Simulation summary

At the PBEsol level, rhombohedral MgCoO3 [R-3] shows a maximum site-projected spin moment of 0.705 μ_B.
According to PBEsol, a neutral lanthanum monovacancy in tetragonal LaBiO2Te [I4mm] (25-atom cell) (remark: doubtful: the cell, or its vacuum, may be too small for this result) has a maximum site-projected spin moment of 0.036 μ_B.
According to LDA, VSe [Cmcm] has a maximum site-projected spin moment of 2.104 μ_B.
At the r²SCAN level, trigonal KLiMnCl6 [P312] shows a maximum site-projected spin moment of 2.995 μ_B.
According to LDA+U, monoclinic Ti3VO8 [P2/m] has a maximum site-projected spin moment of 1.006 μ_B.
At the HSE06 level, the (010) surface of Rb4IrO4 [C2/m] (6.5 Å film) (remark: doubtful: two programs disagree under PBEsol) shows a maximum site-projected spin moment of 1.401 μ_B.
According to HSE06, monoclinic KRuO3 [P21/c] has a maximum site-projected spin moment of 0.494 μ_B.
At the r²SCAN level, aluminum-site rhenium (site 1 of 2) in monoclinic CaAl2O4 [P21/m] (1 in 8) (remark: doubtful: the result may have an error that comes from the set-up or the analysis) shows a maximum site-projected spin moment of 1.138 μ_B.
According to rev-vdW-DF2, orthorhombic VOF2 [Imm2] has a maximum site-projected spin moment of 1.027 μ_B.
According to TASK, Mg2ZnNiO4 [Pm] has a maximum site-projected spin moment of 1.703 μ_B.
According to r²SCAN, the neutral titanium self-interstitial in cubic Rb2TiF6 (36-atom cell) (remark: doubtful: the run may have ended in a false, metastable or unconverged electronic or spin state) has a maximum site-projected spin moment of 1.448 μ_B.
At the HSEsol level, tetragonal rutile VO2 shows a maximum site-projected spin moment of 0.894 μ_B.
According to HSE06, the (100) facet of inverse trirutile Cr2WO6 (6.8 Å film) (remark: not the ground state) has a maximum site-projected spin moment of 2.580 μ_B.
According to r2SCAN+D3(BJ)-ATM, rhombohedral BaOsF6 [R-3] has a maximum site-projected spin moment of 1.211 μ_B.
At the DSH level, a neutral hydrogen monovacancy (site 1 of 4) in monoclinic ZnN2H4Te [P21] (32-atom cell) (remark: doubtful: the result may have an error that comes from the set-up or the analysis) shows a maximum site-projected spin moment of 0.247 μ_B.
According to r2SCAN+D3(BJ)-ATM, a neutral oxygen monovacancy in monoclinic NbOBrI2 [C2] (30-atom cell) (remark: doubtful: differences from other cells or methods may come from unequal k-meshes, smearings or other settings) has a maximum site-projected spin moment of 0.302 μ_B.
According to HLE17, M'-GdTaO4 has a maximum site-projected spin moment of 6.661 μ_B.
According to HSE06+D3, a 2D sheet of monoclinic VTeI [P21/m] (2 layers) has a maximum site-projected spin moment of 2.237 μ_B.
In the lab, Fe3Ge (Pm-3m) shows an ordered moment of 2.2 μB (for Fe, magnetization and Mossbauer spectroscopy). According to HSE06, D03 Fe3Ge has a maximum site-projected spin moment of 2.933 μ_B.
At the SCAN+rVV10 level, monoclinic CuCrGeS4 [C2/m] shows a maximum site-projected spin moment of 2.816 μ_B.
At the r²SCAN level, the (100) facet of tetragonal Co2AgCu [I4/mmm] (5.3 Å film) shows a maximum site-projected spin moment of 2.058 μ_B.
At the PBEsol level, the (001) surface of Ca2RhF8 [C2/m] (8.5 Å film) shows a maximum site-projected spin moment of 0.567 μ_B.
According to HSE06, monoclinic GdBiO3 [Cm] has a maximum site-projected spin moment of 6.842 μ_B.
At the HSE06 level, the (11-20) facet of hexagonal Co3NiCu2 [P-6m2] (3.7 Å film) (remark: doubtful: the run may have ended in a false, metastable or unconverged electronic or spin state) shows a maximum site-projected spin moment of 2.278 μ_B.
At the r²SCAN level, a neutral fluorine monovacancy (site 1 of 6) in a sheet of ZnBi2F12 (30-atom cell) shows a maximum site-projected spin moment of 0.187 μ_B.
According to r²SCAN, the (11-20) facet of rhombohedral PdNiF6 [R-3] (9.8 Å film) has a maximum site-projected spin moment of 1.699 μ_B.
When KMoPO5Cl (C2/m) is measured, the ordered moment is 0.54 μB (for Mo, 1.5 K, neutron powder diffraction). At the rMS-RPBEl level, tetragonal KMoPO5Cl [P4/nmm] shows a maximum site-projected spin moment of 0.866 μ_B.
At the HSE12s level, the (11-20) facet of rhombohedral AuCrTe2 [R-3m] (7.9 Å film) shows a maximum site-projected spin moment of 3.738 μ_B.
According to r2SCAN+rVV10, the (110) facet of cubic YFeF6 [Fm-3m] (8.7 Å film) has a maximum site-projected spin moment of 4.047 μ_B.
According to revPBE0, NaCu2H2Se2O10 [C2/m] has a maximum site-projected spin moment of 0.498 μ_B.
According to LDA, orthorhombic Rb2Mn3Se4 [Ibam] (remark: not the ground state) has a maximum site-projected spin moment of 4.728 μ_B.
According to r2SCAN+rVV10, the (11-20) facet of trigonal SrFeO6I [P312] (5.2 Å film) (remark: not the ground state) has a maximum site-projected spin moment of 2.088 μ_B.